r2SCAN and r2SCAN+rVV10 gives Cs2TeO3 (space group P321) an ordinary index of refraction no (E ⊥ c) of 1.709 and a n (E ∥ c) of 1.672.

r2SCAN meta-GGA predicts that ordered SiSe1.5S0.5 (space group Cm) has a refractive index n for polarisation along θ = 8° from z, φ = 180° from x of 1.944, a refractive index n for polarisation along θ = 82° from z, φ = 0° from x of 2.046 and a refractive index for polarisation parallel to the b-axis of 2.383.

r2SCAN meta-GGA gives Ag2Ba2TeSeF2 (space group P4mm) an ordinary index of refraction no (E ⊥ c) of 2.411 and a n (E ∥ c) of 2.120.

r2SCAN and r2SCAN+rVV10 predicts that chalcopyrite MgGeSb2 has an ordinary index of refraction no (E ⊥ c) of 3.552 and a n (E ∥ c) of 3.716.

r2SCAN meta-GGA predicts that CaNb2F12 (calcium niobium fluoride) (space group C2) has a refractive index n for polarisation along θ = 21° from z, φ = 0° from x of 1.500, a refractive index for polarisation parallel to the b-axis of 1.506 and a refractive index n for polarisation along θ = 69° from z, φ = 180° from x of 1.507.

r2SCAN and r2SCAN+rVV10 predicts that Al4P6S18 (space group C2) has a refractive index n for polarisation along θ = 1° from z, φ = 0° from x of 2.036, an index of refraction for a-polarized light of 2.544 and a refractive index for polarisation parallel to the b-axis of 2.545.

r2SCAN meta-GGA gives ordered Ba0.5Sr1.5CaMoO6 (space group R3m) an ordinary index of refraction no (E ⊥ c) of 2.082 and a n (E ∥ c) of 2.070.

r2SCAN meta-GGA gives ordered Mg0.5Cd0.5S (space group P-4m2) an ordinary index of refraction no (E ⊥ c) of 2.133 and a n (E ∥ c) of 2.119.

r2SCAN meta-GGA gives AlCuGeS4 (space group I-4) an ordinary index of refraction no (E ⊥ c) of 2.447 and a n (E ∥ c) of 2.526.

r2SCAN meta-GGA predicts that ordered SnSe0.75S0.25 (space group Pm) has a refractive index n for polarisation along θ = 84° from z, φ = 0° from x of 3.684, a refractive index n for polarisation along θ = 6° from z, φ = 180° from x of 3.772 and a refractive index for polarisation parallel to the b-axis of 3.942.

r2SCAN meta-GGA predicts that wurtsalt ZnZrN2 (space group P3m1) has an ordinary index of refraction no (E ⊥ c) of 2.911 and a n (E ∥ c) of 2.623.

r2SCAN and r2SCAN+rVV10 gives In2ZnSe3S (space group P1) a refractive index n for polarisation along θ = 56° from z, φ = −137° from x of 2.536, a refractive index n for polarisation along θ = 35° from z, φ = 57° from x of 2.568 and a refractive index n for polarisation along θ = 83° from z, φ = −43° from x of 2.576.

r2SCAN meta-GGA predicts that paratellurite (TeO2) has an ordinary index of refraction no (E ⊥ c) of 2.191 and a n (E ∥ c) of 2.332. As measured, it has a refractive index of 2.2565 (alpha-TeO2 (paratellurite), single crystal, at 639 nm, in the basal plane) and a refractive index of 2.41 (along c).

r2SCAN meta-GGA gives ordered MgSiAs0.5P1.5 (space group C2) a refractive index for polarisation parallel to the b-axis of 2.800, a refractive index n for polarisation along θ = 31° from z, φ = 180° from x of 2.804 and a refractive index n for polarisation along θ = 59° from z, φ = 0° from x of 2.862.

r2SCAN meta-GGA predicts that ordered MgSn0.5Si0.5As2 (space group I-4) has an ordinary index of refraction no (E ⊥ c) of 2.995 and a n (E ∥ c) of 3.100.

r2SCAN meta-GGA gives AgHgVO4 (silver mercury vanadium oxide) (space group C2) a refractive index n for polarisation along θ = 68° from z, φ = 180° from x of 2.202, a refractive index for polarisation parallel to the b-axis of 2.203 and a refractive index n for polarisation along θ = 22° from z, φ = 0° from x of 2.332.